Nb3Mo2CN4 (space group Amm2), ε_biax = -1.5% in the (001) plane by WC -> density of states N(E) averaged over approximately EF ± 0.2 eV 0.207 states/eV per atom, ΔE vs. the undeformed cell 12.22 meV per atom, mean biaxial stress (tension positive) -12.69 GPa
InGaO3 (space group Pm-3m) by revTPSS (remark: doubtful) -> density of states N(E) averaged over approximately EF ± 0.2 eV 0.320 states/eV per atom
Fe7Ni (space group Im-3m), +3% uniaxial strain along [110] by PBE (remark: doubtful) -> density of states N(E) averaged over approximately EF ± 0.2 eV 0.938 states/eV per atom
RuNiPt2 (space group P4/mmm) by r2SCAN -> density of states N(E) averaged over approximately EF ± 0.2 eV 1.072 states/eV per atom, average Fermi velocity 2.698 10⁵ m/s, DOS spin polarization near EF -30.00 %, maximum local spin moment 1.168 μ_B
IrRhCo2 (space group P2/m) by LDA -> density of states N(E) averaged over approximately EF ± 0.2 eV 1.638 states/eV per atom, DOS spin polarization near EF -37.63 %, maximum local spin moment 1.687 μ_B
CrNbN2 (space group P4/mmm) by PBE -> density of states N(E) averaged over approximately EF ± 0.2 eV 0.444 states/eV per atom, average Fermi velocity 6.134 10⁵ m/s, DOS spin polarization near EF -1.52 %, maximum local spin moment 2.280 μ_B
Mg2AuCu3 (space group R-3m) by PBE -> density of states N(E) averaged over approximately EF ± 0.2 eV 0.425 states/eV per atom
HfTiN2 (space group P-6m2), on the lattice of HfZrN2 by PBEsol+SOC -> density of states N(E) averaged over approximately EF ± 0.2 eV 0.327 states/eV per atom
ReTiS2Se2 (space group P3m1), pressurized to 1.5 GPa by WC -> density of states N(E) averaged over approximately EF ± 0.2 eV 0.760 states/eV per atom
CaMnBi2 (space group P4/nmm), ε_biax = -2% in the (110) plane by PBE -> density of states N(E) averaged over approximately EF ± 0.2 eV 0.332 states/eV per atom, maximum local spin moment 4.275 μ_B; vs experiment: unstrained CaMnBi2 (P4/nmm): ordered moment = 3.73 μB (for Mn, 10 K, neutron powder diffraction)
Pt2Mo-type VNi2 (space group Immm), [100] axis strained uniaxially by -1% by SCAN -> density of states N(E) averaged over approximately EF ± 0.2 eV 0.791 states/eV per atom, average Fermi velocity 3.750 10⁵ m/s
PtRh4Al5 (space group P4/m) by PBE -> density of states N(E) averaged over approximately EF ± 0.2 eV 0.270 states/eV per atom
Nb4CN2 (space group I4/mmm) by LAK -> density of states N(E) averaged over approximately EF ± 0.2 eV 0.421 states/eV per atom
MnVSi2 (space group P21) by WC -> density of states N(E) averaged over approximately EF ± 0.2 eV 0.805 states/eV per atom, DOS spin polarization near EF 2.26 %, maximum local spin moment 0.625 μ_B
PtCu2 (space group C2/m) by PBE -> density of states N(E) averaged over approximately EF ± 0.2 eV 0.448 states/eV per atom
Nb3W4Mo (space group Cmm2) by LAK -> density of states N(E) averaged over approximately EF ± 0.2 eV 0.606 states/eV per atom
Ca2SbNbO6 (space group P4/mmm) by BLYP -> density of states N(E) averaged over approximately EF ± 0.2 eV 0.146 states/eV per atom
hexagonal close-packed zinc by PBE+D3(BJ) -> density of states N(E) averaged over approximately EF ± 0.2 eV 0.203 states/eV per atom, average Fermi velocity 13.63 10⁵ m/s
palladium monosilicide (space group Pmmn), pressurized to 8 GPa by PW91 -> density of states N(E) averaged over approximately EF ± 0.2 eV 0.245 states/eV per atom, average Fermi velocity 7.274 10⁵ m/s
ZrMoN2 (space group R-3m), uniaxial [1-100] strain of +4.5%, laterally clamped by PBE -> density of states N(E) averaged over approximately EF ± 0.2 eV 0.625 states/eV per atom, average Fermi velocity 3.868 10⁵ m/s, ΔE vs. the undeformed cell 26.22 meV per atom, uniaxial normal stress (compression negative) 15.53 GPa
InGe (space group F-43m) by r2SCAN+rVV10 -> density of states N(E) averaged over approximately EF ± 0.2 eV 0.647 states/eV per atom, average Fermi velocity 7.253 10⁵ m/s, c11 44.86 GPa, c12 49.86 GPa, c44 -0.73 GPa
Ti2TaAl3 (space group Pmmm), ε_biax = +2% in the (100) plane by revTPSS -> density of states N(E) averaged over approximately EF ± 0.2 eV 0.652 states/eV per atom
TiNbGe2 (space group Cmmm), pressurized to 10 GPa by PBE -> density of states N(E) averaged over approximately EF ± 0.2 eV 0.500 states/eV per atom, average Fermi velocity 4.308 10⁵ m/s
Co3ZnC (space group Pm-3m) by PBEsol -> density of states N(E) averaged over approximately EF ± 0.2 eV 0.771 states/eV per atom, DOS spin polarization near EF -54.30 %, maximum local spin moment 0.368 μ_B, ħω_p (directional average) 3.026 eV, orientation-averaged ρλ product 13.50 10⁻¹⁶ Ω m²
PtAgIr3 (space group R3m) by PBEsol -> density of states N(E) averaged over approximately EF ± 0.2 eV 1.208 states/eV per atom
TiPtSe4 (space group P-3m1), ε_biax = -2% in the (0001) plane by LDA -> density of states N(E) averaged over approximately EF ± 0.2 eV 0.280 states/eV per atom
ZrTi2SSe5 (space group P3m1) by PBE+D3(BJ) -> density of states N(E) averaged over approximately EF ± 0.2 eV 0.236 states/eV per atom
CrFeCoSi (space group F-43m), pressurized to 10 GPa by LDA -> density of states N(E) averaged over approximately EF ± 0.2 eV 0.981 states/eV per atom, average Fermi velocity 1.614 10⁵ m/s, DOS spin polarization near EF -39.33 %, maximum local spin moment 1.583 μ_B
Sr2ZrRuO6 (space group P4/mmm) by LDA -> density of states N(E) averaged over approximately EF ± 0.2 eV 0.430 states/eV per atom, maximum local spin moment 0.000 μ_B
ordered Zr0.5Ti0.5H (space group Pmmm), [010] axis strained uniaxially by +3% by PBEsol -> density of states N(E) averaged over approximately EF ± 0.2 eV 0.605 states/eV per atom, average Fermi velocity 2.783 10⁵ m/s, ΔE vs. the undeformed cell 3.501 meV per atom, uniaxial normal stress (compression negative) 3.439 GPa
Zr2CSn MAX phase (space group P63/mmc), -0.8% uniaxial strain along [11-20] by r2SCAN -> density of states N(E) averaged over approximately EF ± 0.2 eV 0.383 states/eV per atom, ΔE vs. the undeformed cell 0.767 meV per atom, uniaxial normal stress (compression negative) -1.597 GPa
Pt3Ni3As2 (space group P-4m2) by LDA -> density of states N(E) averaged over approximately EF ± 0.2 eV 1.017 states/eV per atom